DFT results

| formula | symmetry | case | method | remark | result | expt. |
|---|---|---|---|---|---|---|
| MoNi$_7$ | Fm-3m | biaxial ε$_∥$ = -4.5%, (001) plane | r²SCAN-L | - | spin polarization around the Fermi energy -25.97 %; maximum site-projected spin moment 0.647 μ_B | - |
| SrCd2Cl6 | C2/m | - | r2SCAN | - | conduction-band effective mass 0.46 m₀ | - |
| Sn$_6$GeSi$_5$ | P3m1 | - | PBEsol | - | volume per atom 27.0 Å^3/atom | - |
| C$_{14}$H$_4$S$_{12}$ | P-1 | biaxial ε$_∥$ = +2.4%, (010) plane | r²SCAN+D3(BJ)-ATM | - | directionally averaged hole effective mass (harmonic mean) 1.903 m₀; strain energy E$_s$ 2.050 meV atom⁻¹; average in-plane stress (tensile positive) 0.643 GPa | - |
| MnNiAl$_2$ | P4/mmm | - | PBEsol | - | E$_f$ -0.46 eV/atom | - |
| AlGaO$_3$ | R3c | - | r²SCAN+SOC | - | calculated band-gap energy 4.74 eV | AlGaO3 (alloy, R-3c): band gap 6.45 eV (film, XPS energy-loss onset) |
| K$_2$ZrF$_4$Br$_2$ | I4/mmm | - | LDA | - | wavenumber of the lowest-lying optical phonon at the Brillouin zone centre (negative if imaginary) 21.43 cm^-1 | - |
| Ti$_2$CoZn | P4/mmm | - | PBEsol | without LO-TO splitting | highest Γ-point phonon frequency 296 cm^-1 | - |
| BaCaAsH | P6$_3$mc | - | PBEsol | - | wavenumber of the lowest-lying optical phonon at the Brillouin zone centre (negative if imaginary) 55.00 cm^-1 | - |
| In$_2$Sb$_4$O$_8$BrCl | I4/mmm | - | r2SCAN | - | a-axis lattice constant 5.272 Å; lattice parameter c 17.81 Å; density 6.439 g cm⁻³; average nearest-neighbor distance 2.315 Å | - |
| TaP (tantalum monophosphide) | I4$_1$md | +2% [001] uniaxial strain | r²SCAN+rVV10 | - | strain energy E$_s$ 4.365 meV atom⁻¹; tension-positive uniaxial stress 4.564 GPa | - |
| WMoN$_2$ | P-6m2 | - | TM | - | E$_f$ -0.29 eV/atom | - |
| Ba$_2$SnBi$_5$ | I4mm | - | r2SCAN | - | compression modulus 35 GPa | - |
| SnGeS$_3$ | P-31m | in the SnGeSe$_3$ lattice | HSE06 | - | calculated band-gap energy 0.00 eV | unstrained SnGeS3 (monoclinic): band gap 2.23 eV |
| Sn$_2$TiS$_2$Se$_4$ | P-3m1 | - | r²SCAN+rVV10 | - | density 5.098 g cm⁻³; average nearest-neighbor distance 2.619 Å; a-axis lattice constant 3.706 Å; lattice parameter c 18.22 Å; mean bond length between the Sn site and its 6 nearest neighbours 2.682 Å | - |
| GaAlSe$_2$ | I4/mcm | biaxially strained by +1.5% in the (001) plane, cell otherwise fixed | HSE06 | - | calculated min. direct gap 0.780 eV; strain energy E$_s$ 2.008 meV atom⁻¹; average in-plane stress (tensile positive) 0.926 GPa | - |
| KGdSeS | P2/m | - | HSE06 | - | calculated band-gap energy 2.63 eV | - |
| Cd2Hg3S5 | R3m | +1.2% uniaxial strain along [1-100] | Stillinger-Weber (force field) | - | volume per atom 25.1 Å^3/atom | - |
| CdZn$_2$O$_3$ | I-4m2 | in the MgZn$_2$O$_3$ lattice | AM05 | - | calculated band-gap energy 0.16 eV | - |
| MoReS$_4$ | P-3m1 | - | LDA | - | electronic DOS in a window of about ±0.4 eV centered on the Fermi energy 0.556 states/eV per atom | - |
| CH$_4$P$_2$Te | P2$_1$2$_1$2 | at 0.5 GPa | HSE12s | - | calculated min. direct gap 1.415 eV | - |
| orthorhombic CaVO$_3$ | Pnma | at 8 GPa | PBEsol | - | electronic DOS in a window of about ±0.4 eV centered on the Fermi energy 0.349 states/eV per atom; spin polarization around the Fermi energy 10.41 %; maximum site-projected spin moment 0.159 μ_B | - |
| Zr$_8$W | I4/mmm | biaxial ε$_∥$ = +1%, (001) plane | PET-MAD-S 1.6 (machine-learned potential) | - | strain energy E$_s$ 1.070 meV atom⁻¹; average in-plane stress (tensile positive) 0.827 GPa | - |
| tetragonal gadolinium orthoniobate | - | biaxially strained by +2.4% in the (001) plane, cell otherwise fixed | HSE06 | - | calculated band-gap energy 5.44 eV | unstrained GdNbO4 (monoclinic fergusonite, C2/c): band gap 4.93 eV (powder, UV-vis diffuse reflectance) |